How well do first-principles methods describe ThCr2Si2-type BaCu2S2?

Lattice constant a. Calculations give 3.888 Å with DFT-r2SCAN and 3.84 Å with DFT-PBEsol. Experiment gives 3.91 Å.

Lattice thermal conductivity at 300 K. Calculations give 1.846 W/(m K) with DFT-PBEsol and 2.063 W/(m K) with PET-OMat-S+D3(BJ) (machine-learned potential). In the lab it is 0.86 W/(m K) (thermal conductivity, polycrystal, 295 K, laser flash) and 0.6 W/(m K) (thermal conductivity, polycrystal, 295 K, total thermal conductivity).